First-principles data

Compound & Space group & System & Theory & Remark & Result & expt. \\
\hline
arsenic triselenide (As$_2$Se$_3$) & - & 2D slab, +1.6% uniaxial strain along a shortest lattice vector & DFT-r2SCAN & doubtful: it relaxed to a cell whose proportions differ from the given one's by over 8% & lowest optical phonon frequency at Γ (imaginary shown as negative) 24.42 cm⁻¹ & - \\
InGa2As2Sb & Imm2 & +2% biaxial strain in the (001) plane, other dimensions held & PET-OMat-S (machine-learned potential) & - & lowest optical phonon frequency at Γ (imaginary shown as negative) 52.13 cm⁻¹ & - \\
Ni5Ge3 & C2/c & -1% uniaxial strain along [001] & DFT-PBEsol & - & longest center-to-vertex distance in the Ni coordination polyhedron 2.871 Å; average Poisson strain 0.332 % & - \\
NaTi2CAs & P4mm & -1.2% uniaxial strain along [100] & DFT-PBEsol & - & volume per atom 19.0 Å³ per atom & - \\
Pt3 Se2 Te4 & #8 & - & PBE+D3(BJ) & - & E$_{form}$ -0.37 eV/atom & - \\
Bi1 Mn1 Sb1 Te4 & - & 2D slab & DFT-PBE & - & IP 4.62 eV & - \\
cubic palladium disulfide & - & - & r2SCAN+rVV10 & - & density of states within about 0.4 eV of the Fermi energy 0.544 states/eV per atom & - \\
SnSi4Ge5 & Cm & - & DFT-PBE & doubtful: it includes the strain energy of another functional's geometry & E$_{form}$ 0.06 eV/atom & - \\
As1 Ga3 N4 & #156 & on the lattice of InGa3N4 & PBE0@PBE & - & calculated bandgap energy 1.40 eV & - \\
tungsten carbide (WC) & #225 & -1.5% biaxial strain in the (110) plane & MACE-MPA-0 (machine-learned potential) & - & volume per atom 10.1 Å³ per atom & unstrained WC (P-6m2): volume 10.38 Å³/atom (300 K, diffraction) \\
double perovskite Ba2ScNbO6 & Fm-3m & -0.8% biaxial strain in the (001) plane & DFT-PBEsol & - & volume per atom 13.6 Å³ per atom & - \\
ordered In$_{0.5}$Ga$_{0.5}$As$_{0.25}$Sb$_{0.75}$ & #160 & - & DFT-r2SCAN & - & density of states within about 0.2 eV of the Fermi energy 0.054 states/eV per atom & - \\
Al1 As3 Ga2 & #115 & P-4m2 order with 44% unlike pairs & DFT-PBEsol & - & E$_{form}$ -0.35 eV/atom & - \\
Ga2Al2PAs3 & Cm & - & DFT-PBE & - & volume per atom 22.9 Å³ per atom & - \\
Al1 N3 Sc2 & #71 & +4.5% shear strain between [001] and [100] & DFT-PBEsol & - & strain-induced change in total energy 8.288 meV per atom; σ$_{shear}$ 5.759 GPa & - \\
silicon carbide (SiC) & #187 & - & GFN1-xTB (tight binding) & - & volume per atom 9.8 Å³ per atom & SiC (24-layer polytype, R3m): volume 10.37 Å³/atom (diffraction) \\
YIn3 & Fm-3m & at 3 GPa & LDA (VWN) & - & density of states within about 0.2 eV of the Fermi energy 0.691 states/eV per atom; Fermi velocity averaged over the Fermi surface 7.078 10⁵ m/s & - \\
B4 Nb1 Sc1 & #47 & - & optB88-vdW & doubtful: it includes the strain energy of another functional's geometry & E$_{form}$ -0.94 eV/atom & - \\
Co4 Pd1 Pt3 & #47 & at 12 GPa & DFT-PBEsol & - & longest center-to-vertex distance in the Co coordination polyhedron 2.617 Å; relative volume variation -4.377 % & - \\
Bi1 O6 Pb2 Ta1 & #38 & - & HSE06@PBE & - & calculated bandgap energy 2.42 eV & - \\
Al1 La1 S8 Ta2 & #8 & - & r2SCAN+rVV10 & - & directionally averaged hole effective mass (harmonic mean) 1.812 m0 & - \\
Cu1 N2 Tl1 Zr1 & #115 & - & DFT-HSE06 & - & calculated direct band gap 0.185 eV & - \\
Ag1 Au1 Te1 & #63 & -4.5% uniaxial strain along [001] & DFT-PBE & - & volume per atom 25.6 Å³ per atom & - \\
Bi4 Ca1 Mg1 Mn2 & #25 & at 4 GPa & DFT (LDA) & doubtful: the cell isn't fully relaxed & net magnetization 0.00 μB/atom & - \\
Hf2 K1 La1 O6 & #25 & - & SevenNet-l3i5 (machine-learned potential) & without LO-TO splitting & ω$_{max}$(Γ) 740 cm⁻¹ & - \\
ordered Sc$_{0.5}$In$_{0.25}$Al$_{0.25}$N & #10 & -1% biaxial strain in the (001) plane & GW (G₀W₀@PBE) & - & calculated direct band gap 2.638 eV & - \\
ordered Ba$_{0.5}$Sr$_{0.5}$TiO$_3$ & #25 & +0.8% uniaxial strain along [001] & DFT-r2SCAN & - & a-axis lattice constant 3.933 Å; b-axis lattice constant 5.618 Å; unit-cell edge length c 5.671 Å; crystal density 5.522 g/cm^3; mean distance to the closest neighbouring atom 2.073 Å; shortest O–neighbor distance in the first coordination shell 1.882 Å & - \\
Mn1 Na14 Ni1 O9 & #143 & - & PBE+U & - & net magnetization 0.28 μB/atom & - \\
ordered W$_{0.75}$Mo$_{0.25}$S$_2$ & #25 & -1% biaxial strain in the (010) plane & PET-OMat-S+D3(BJ) (machine-learned potential) & - & strain-induced change in total energy 2.945 meV per atom; half-trace of the in-plane stress tensor (compression negative) -2.741 GPa & - \\
TaW3Mo3 & Cm & +1% biaxial strain in the (001) plane, other dimensions held & EAM (force field) & - & strain-induced change in total energy 6.214 meV per atom; half-trace of the in-plane stress tensor (compression negative) 6.061 GPa & - \\
lead hafnate (PbHfO$_3$) & #99 & - & DFT-PBE & - & calculated bandgap energy 2.28 eV & PbHfO3 (perovskite, Pbam): band gap 3.4 eV (optical measurement) \\
Na2Ba6BiSbO12 & R-3 & - & SevenNet-l3i5 (machine-learned potential) & - & lowest optical phonon frequency at Γ (imaginary shown as negative) 72.95 cm⁻¹ & - \\